DFT results

PdCuYO4 in C2/c was studied in GGA-PBE, where its largest site-resolved magnetic moment equals 0.11 Bohr magnetons, its μ_0M_s equals 0.03 T, its absolute spin polarisation at the Fermi level equals 42 % and its FM stabilisation energy against the most favourable competing order equals 0.0 meV per magnetic atom.

Within r2SCAN+rVV10, Cs2Te2 in Pbam is found to have a net magnetization of 0.00 μB/atom.

Within r²SCAN, PdAcGe3 in I4mm is found to have a formation energy of -0.70 eV/atom.

Within r2SCAN+U, VNa2F4 in Pbam is found to have an atomic volume of 12.3 A^3/atom.

Within r2SCAN+rVV10, BiSrCs in P4/nmm is found to have a net magnetization of 0.00 μB/atom.

Within GGA-PBE, Os3Ni2W in P2_1/m is found to have a formation energy of -0.05 eV/atom.

Ba2Nb5O9 in P4/mmm was studied in GGA-PBE, where its B0 equals 178 GPa.

MgAlCrO4 in P-4m2 was studied in r2SCAN+U, where its largest site-resolved magnetic moment equals 2.43 Bohr magnetons, its μ_0M_s equals 0.00 T and its FM stabilisation energy against the most favourable competing order equals -28 meV per magnetic atom.

Within r²SCAN, AlCo3Fe4 in Im-3m is found to have a formation energy of -0.15 eV/atom.

LuWN3 in R3c (gap: HSE06, wavelength: 589, thickness: 500) was studied in r2SCAN+rVV10 with independent particles and HSE06's gap, where its IPA optical dielectric constant equals 10.15.

Within a test of r2SCAN's magnetic order (no splitting calculated), MnKH3 in P6_3/mmc is found to have a mean altermagnetic spin-splitting energy calculated with the HSE06 hybrid functional of 0.000 eV.

Within r²SCAN, moissanite-6H (SiC) is found to have a formation energy of -0.30 eV/atom. Experimentally, it has a formation enthalpy of -65.2 kJ/mol (6H, 298 K).

Within HSE06, GaMnCs2H6 in P-3m1 is found to have a calculated bandgap of 2.99 eV.

Hg4Rb in Cmmm was studied in r²SCAN, where its calculated density equals 8.65 g/cc, its decomposition energy ΔEd (compound minus competing phases) equals 69 meV atom⁻¹, its cohesive energy of the solid equals 0.68 eV/atom and its density of states at the Fermi level equals 0.35 per eV per atom.

MnCuKSe2 in I-4m2 was studied in r2SCAN+rVV10, where its calculated density equals 4.71 g/cc, its decomposition energy ΔEd (compound minus competing phases) equals -20 meV atom⁻¹ and its cohesive energy of the solid equals 3.73 eV/atom.

Within r²SCAN, Mg2EuN2 in P-3m1 is found to have a B0 of 108 GPa.

NbLaSi in P4/nmm was studied in r²SCAN, where its largest site-resolved magnetic moment equals 0.21 Bohr magnetons, its μ_0M_s equals 0.10 T, its absolute spin polarisation at the Fermi level equals 41 % and its FM stabilisation energy against the most favourable competing order equals 4 meV per magnetic atom.

Al2S3 in R-3c was studied in G₀W₀@r2SCAN, before the exciton, where its calculated G0W0 band gap without excitonic effects equals 3.85 eV.

antiferrodistortive TiSrO3 was studied in HSE06, where its calculated min. direct gap equals 3.41 eV, its calculated density equals 5.16 g/cc and its decomposition energy ΔEd (compound minus competing phases) equals -35 meV atom⁻¹. When it is measured, the band gap is 3.26 eV (perovskite, single crystal, 3 K, optical absorption). When TiSrO3 (isometric, Pm-3m) is measured, the density is 5.13 g/cm³ (single crystal).

Within r2SCAN+rVV10, ThK2I6 in P-31m is found to have a formation energy of -1.52 eV/atom.

Li2SiF6 in R3 was studied in HSE06, where its calculated min. direct gap equals 11.05 eV.

Within r2SCAN+U, Fe5Ti3O12 in P1 is found to have a formation energy of -2.36 eV/atom.

Within r²SCAN, OsTl2F6 in C2/m is found to have a calculated bandgap of 0.77 eV.

Within r²SCAN, Cd2Cu2Ba2S5 in C2/m is found to have an atomic volume of 23.1 A^3/atom.

MoHg2O4 in P2/c was studied in r2SCAN+rVV10, where its calculated density equals 7.15 g/cc, its decomposition energy ΔEd (compound minus competing phases) equals 51 meV atom⁻¹ and its cohesive energy of the solid equals 4.05 eV/atom.

CoLaBaO4 in P2_1 was studied in r2SCAN+U, where its formation energy equals -2.65 eV/atom.

Within r²SCAN, rhombohedral CsGeCl3 in R3m is found to have a shear modulus G of 7 GPa and a Young's modulus of 17 GPa.

Al2BaTe4 in P4/nbm was studied in HSE06, where its calculated bandgap equals 2.26 eV.

Within r²SCAN, Ca3Si2P4 in P2_1/c is found to have an atomic volume of 21.9 A^3/atom.

Within r²SCAN, LiGeTaO5 in C2/c is found to have an atomic volume of 12.5 A^3/atom. Measurements on it find a volume of 12.53 Å³/atom (293 K, diffraction).

PbRb2Br6 in Fm-3m was studied in HSE06, where its calculated bandgap equals 0.99 eV.

Within r²SCAN, Na5IO6 in C2/m is found to have a calculated density of 3.83 g/cc, a decomposition energy ΔEd (compound minus competing phases) of -195 meV atom⁻¹ and a cohesive energy of the solid of 3.44 eV/atom.